Simulation summary

| Crystal | Space group | observed | Functional | Net moment [μB/atom] |
|---|---|---|---|---|
| AgTe | P-42_1m, #113 | - | r2SCAN+D4 | 0.00 |
| GaAsS4 | I-4 | - | r2SCAN+rVV10 | 0.00 |
| CaYFe2O6 | P2_1/m, #11 | - | r2SCAN+U | 0.00 |
| BaLaTi2N4 | P4mm, #99 | - | DFT (r2SCAN) | 0.00 |
| TlAg6Cu6Al11S24 | P1, #1 | - | r2SCANh | 0.00 |
| Ca3YCu3O6Cl2 | I4mm, #107 | - | r2SCAN+rVV10 | 0.00 |
| HfMo7N12 | Cm | - | DFT-PBEsol | 0.00 |
| ZnBe2Te3 | Cc | - | r2SCANh | 0.00 |
| theta-tantalum mononitride | P-6m2, #187 | - | DFT (r2SCAN) | 0.00 |
| Rb2Mg7Mo12O32 | P-3m1, #164 | - | DFT (r2SCAN) | 0.00 |
| Co15RuAl15B | Cm | - | DFT (r2SCAN) | 0.01 |
| Ta2Nb4AuBi | Cmcm, #63 | - | DFT (r2SCAN) | 0.00 |
| Nb2ZnC | P63/mmc | - | DFT (r2SCAN) | 0.00 |
| Han purple (BaCuSi2O6) | I4/mmm, #139 | - | DFT (r2SCAN) | 0.00 |
| Na5TaWSe8 | C2, #5 | - | r2SCAN+rVV10 | 0.00 |
| NiTi7O16 | P-4m2, #115 | - | DFT (r2SCAN) | 0.00 |
| MnCo3 | Fm-3m, #225 | Co0.75Mn0.25 (alloy, Fm-3m): saturation moment per atom 0.5 μB (magnetisation) | DFT (r2SCAN) | 2.27 |
| RhPt2SnBi2 | P-3m1 | - | r2SCAN+rVV10 | 0.00 |
| Y2Ti(AsF6)4F6 | P-1, #2 | - | DFT (r2SCAN) | 0.00 |
| Gd4CuHf2O12 | P-1, #2 | - | DFT (r2SCAN) | 0.05 |
| PbTiI6 | P-3m1, #164 | - | r2SCAN+rVV10 | 0.00 |
| LaSb3Se6 | P2_1/m, #11 | - | r2SCAN+rVV10 | 0.00 |
| CsPb10ScHfO24 | Cm, #8 | - | r2SCAN+rVV10 | 0.00 |
| K2Na2TlHg2VSe6S2 | P2, #3 | - | r2SCAN+rVV10 | 0.00 |
| LuNb3O6 | Cm | - | DFT (r2SCAN) | 0.00 |
| Ba2CdAs2 | Pmmn | - | DFT (r2SCAN) | 0.00 |
| PbHf7O15 | P21 | - | DFT (r2SCAN) | 0.00 |
| PdCuBe4 | F-43m, #216 | - | r2SCAN+rVV10 | 0.00 |
| W42Tc6Si11 | Pmm2 | - | DFT (r2SCAN) | 0.00 |
| GaAl2N3 | Cc, #9 | - | DFT (r2SCAN) | 0.00 |
| Cs2TiI6 | Fm-3m | - | DFT (r2SCAN) | 0.00 |
| Ti2N3H2 | R-3m, #166 | - | r2SCAN+D4 | 0.00 |